DFT results

Within DLPNO-CCSD(T)/CBS//B3LYP-D4 plus ωB97M-V/SMD solvation, H₃PO₄ + SiH(OSiH₃)₃ → P(O)(OH)₂(OSiH(OSiH₃)₂) + SiH₃(OH) in water (undissociated molecules at 1 mol/L in pure water, no explicit solvent) (remark: checked against only a few measurements) is found to have a Gibbs energy of reaction at 25 °C of 14.3 kJ/mol.
cubic zirconium mononitride was studied in rev-vdW-DF2, where its volume equals 12.0 Å³/atom. In the lab, it shows a volume of 11.99 Å³/atom (diffraction).
Within r2SCAN on HSE06 geometries, a Zr substitutional on Si (Zr_Si) in low quartz (silicon dioxide) (charge -1, spin 1/2, about C2 symmetry, nucleus: O with 2 Si at 1.60 to 1.63 Å, 3.56 Å from the atom with the most spin, mean of 2 alike) (remark: a lower, rearranged state exists; in a test radical the isotropic part was over 25% off the all-electron value) is found to have an isotropic ¹⁷O hyperfine coupling a of -21.5 MHz and an axial ¹⁷O hyperfine coupling b (A∥ = a + 2b) of -0.96 MHz.
Within RPBE//rev-vdW-DF2, the reaction Rh(C₂H₅)(CO)₂* + H* → Rh(CO)₂* + C₂H₆* on the Al/Rh-terminated RhAl(110) surface (remark: this method puts whole depositions too far uphill) is found to have a reaction energy (each species adsorbed separately) of -0.79 eV.